Simulation summary

r2SCAN run on zinc-blende MnO finished: total magnetic moment per atom = 0.0 μ_B/atom
r2SCAN run on EuHfZr2N4 (space group R-3m) finished: largest local moment = 6.53 μB, magnetization = 0.00 T, spin polarization ratio at the Fermi energy (absolute value) = 0.0 %, E(lowest non-FM order) − E(FM) = -15 meV per magnetic atom
r2SCAN+rVV10 run on Li3FeSe2I2 (space group Pmc2_1) finished: formation enthalpy = -1.0 eV per atom
r2SCAN run on ZrTaCo2H6 (space group Amm2) finished: crystal density = 8.85 g/cm^3, formation energy with respect to competing phases = 15 meV per atom, cohesive energy per atom = 3.97 eV per atom, density of states at the Fermi level = 0.23 per eV per atom
r2SCAN run on KUO3 (space group Pm-3m) finished: crystal density = 6.77 g/cm^3, formation energy with respect to competing phases = -71 meV per atom, cohesive energy per atom = 6.17 eV per atom
r2SCANh run on ThNH (space group Pnma) finished: formation enthalpy = -1.4 eV per atom
HSE06 run on TcF4 (space group I-42m) finished: computed direct gap Eg^dir = 4.03 eV
PBE run on BeCr2O4 (space group Fd-3m) finished: largest local moment = 2.19 μB, magnetization = 0.00 T, E(lowest non-FM order) − E(FM) = -254 meV per magnetic atom [experimental value: BeCr2O4 (Pnma): ordered moment 2.75 μB (for Cr, 4.2 K, Cr II site)]
r2SCAN run on Cu3Mg4ThO12 (space group Im-3) finished: formation enthalpy = -1.9 eV per atom
r2SCAN run on Cs3SrTlSn3 (space group Cmc2_1) finished: V/N = 47 Å³/atom
PBE run on LaCrGe3 (space group P6_3/mmc) finished: total magnetic moment per atom = 0.3 μ_B/atom [experimental value: saturation moment per atom 0.24 μB (hexagonal, magnetization)]
r2SCAN run on Mn3Fe8AlS16 (space group P-4m2) finished: crystal density = 3.73 g/cm^3, formation energy with respect to competing phases = 64 meV per atom, cohesive energy per atom = 4.17 eV per atom, density of states at the Fermi level = 0.32 per eV per atom